formula	symmetry	case	theory	remark	ω_max(Γ) [1/cm]	measured
tetragonal AgRu₃	P4/mmm, #123	-	DFT-r2SCAN	without LO-TO splitting	202	-
rock-salt sodium chloride	-	-	optB88-vdW	without LO-TO splitting	177	NaCl (Fm-3m): highest zone-centre phonon 164 cm⁻¹ (film, far-infrared transmission)
In2AlNAs2	I-4m2	-	PET-OMAD-S (machine-learned potential)	without LO-TO splitting	420	-
hexagonal molybdenum phosphide	P-6m2, #187	-	DFT-PBEsol	without LO-TO splitting	412	highest zone-centre phonon 409 cm⁻¹ (single crystal, Raman at room temperature)
rock-salt BaS	Fm-3m	-	PBE+D3	without LO-TO splitting	142	highest zone-centre phonon 150 cm⁻¹ (infrared reflection TO mode)
Janus SnSSe	-	+1% isotropic strain within the (0001) plane	PBE+D3(BJ)	without LO-TO splitting	299	-
WMoNSi	Pmm2	-	SevenNet-0 (machine-learned potential)	without LO-TO splitting	416	-
monoclinic Al₂GaPN₂	Cm, #8	-	PET-OMAD-S (machine-learned potential)	without LO-TO splitting	668	-
cubic boron arsenide	-	[111] axis strained uniaxially by +1.2%	PBE+D3	without LO-TO splitting	691	unstrained BAs (zinc blende, F-43m): highest zone-centre phonon 698 cm⁻¹ (single crystal, 294 K, Raman spectroscopy)
tetragonal Al₂GaBN₄	I-42m, #121	-	PET-OMat-S (machine-learned potential)	without LO-TO splitting	775	-
carobbiite (potassium fluoride)	-	-	DFT-PBEsol	without LO-TO splitting	182	highest zone-centre phonon 185.8 cm⁻¹
Nowotny–Juza lithium zinc phosphide	-	-	DFT-r2SCAN	without LO-TO splitting	377	highest zone-centre phonon 363 cm⁻¹ (Raman scattering)
Al2PN	R3m	-	DFT (LDA)	without LO-TO splitting	716	-
PdS	P42/mmc	-	DFT-PBEsol	without LO-TO splitting	416	PdS (tetragonal PdS, P42/m): highest zone-centre phonon 400.1 cm⁻¹ (ceramic, 10 K, Raman scattering)
tetragonal Ga₂PSb	I-42d, #122	-	DFT-PBEsol	without LO-TO splitting	353	-
tetragonal CuIr	P4/mmm, #123	-	DFT (LDA)	without LO-TO splitting	268	-
orthorhombic Mo₃Ta	Cmmm, #65	-	PET-OMAD-S (machine-learned potential)	without LO-TO splitting	248	-
tetragonal TiHfC₂	P4/mmm, #123	-	DFT-PBEsol	without LO-TO splitting	653	-
tetragonal Ca₃BN₃	P4/mmm, #123	-	SevenNet-l3i5 (machine-learned potential)	without LO-TO splitting	1725	-
HfSiC2	P3m1	-	optB88-vdW	without LO-TO splitting	764	-
NbMo	Pm-3m	-	SevenNet-l3i5 (machine-learned potential)	without LO-TO splitting	170	-
tetragonal Ti₂ZrNbN₄	P4/mmm, #123	-	DFT-PBEsol	without LO-TO splitting	632	-
trigonal Ga₂InN₃	P3m1, #156	-	PET-OMAD-S (machine-learned potential)	without LO-TO splitting	683	-
antifluorite dirhodium phosphide	-	-	DFT-PBEsol	without LO-TO splitting	336	-
hexagonal vanadium arsenide	P6₃/mmc, #194	-	PET-OMAD-S (machine-learned potential)	without LO-TO splitting	319	-
B1 silver chloride	-	-	DFT-PBEsol	without LO-TO splitting	117	highest zone-centre phonon 119 cm⁻¹ (25 K, far-infrared reflection)
trigonal NbZrN	P3m1, #156	-	MACE-MPA-0 (machine-learned potential)	without LO-TO splitting	466	-
hexagonal PtCu	P-6m2, #187	-	DFT-r2SCAN	without LO-TO splitting	235	-
AuCd-type PtMo	-	-	DFT-PBEsol	without LO-TO splitting	228	-
galena (lead sulfide)	-	-	DFT-PBEsol	without LO-TO splitting	75	highest zone-centre phonon 65 cm⁻¹ (at 300 K)
GaAlSb2	P-4m2	at 4 GPa	PET-OMAD-S+D3(BJ) (machine-learned potential)	without LO-TO splitting	360	-
B2 cobalt aluminide	-	-	optB86b-vdW	without LO-TO splitting	333	-